DFT results

| compound | space group | system | functional | result | observed |
|---|---|---|---|---|---|
| beta-MgMoO$_4$ | - | - | HSE | volume per atom 13.4 Å3/atom | volume 13.23 Å³/atom (293 K, diffraction) |
| antimonselite (Sb$_2$Se$_3$) | - | - | r²SCAN+rVV10, harmonic | maximum phonon frequency at Γ with the non-analytical term correction 230 cm-1 | - |
| Li$_2$GeO$_3$ | Cmc2$_1$, no. 36 | - | PBE+D3 | length of lattice vector a 9.569 angstrom; lattice constant b 5.445 angstrom; c-axis lattice parameter 4.872 angstrom | a = 9.634, b = 5.481, c = 4.843 Å (diffraction, on the paper's own axes) |
| chalcopyrite CdSnP2 | I-42d | on the r2SCAN+rVV10 structure | CAM-B3LYP | calculated band gap E$_g$ 3.50 eV | band gap 1.17 eV (chalcopyrite, 298 K, direct) |